Crystal  Symmetry  Case  Method  Result  experiment
PaNi₂B₂C  I4/mmm, #139  ion: Cu, by: interstitial  the learned potential PET-MAD (on structures that it relaxed and DFT didn't)  activation energy for interstitial copper hopping from a machine-learning force field 0.34 eV  -
TiRe  Pm-3m  -  PBE  mass per unit volume 12.83 g cm⁻³; formation energy with respect to competing phases -103 meV per atom; cohesive energy (E_coh) 6.94 eV per atom; Fermi-level density of states 0.72 per eV per atom  -
Ca₃MnS₄  Cmmm, #65  -  r2SCAN  mass per unit volume 2.91 g cm⁻³; formation energy with respect to competing phases 54 meV per atom; cohesive energy (E_coh) 4.73 eV per atom  -
Ca₄MnO₅  R-3m, #166  -  r2SCAN  mass per unit volume 3.73 g cm⁻³; formation energy with respect to competing phases 25 meV per atom; cohesive energy (E_coh) 5.51 eV per atom  -
glaserite-type K₃ScV₂O₈  -  -  r2SCAN  formation energy per atom -2.8 eV per atom  -
CsZnGaF₆  Imma, #74  -  HSE06  computed lowest direct bandgap 6.49 eV; mass per unit volume 4.51 g cm⁻³; formation energy with respect to competing phases -34 meV per atom  -
Zr₂Al  P-62m, #189  -  r2SCAN  mass per unit volume 5.45 g cm⁻³; formation energy with respect to competing phases 81 meV per atom; cohesive energy (E_coh) 5.31 eV per atom; Fermi-level density of states 0.89 per eV per atom  Zr2Al (phase not stated): density 5.654 g/cm³ (X-ray density)
alpha-GeS  -  -  r2SCAN+rVV10  atomic volume 21 Å^3/atom  volume 20.48 Å³/atom (diffraction)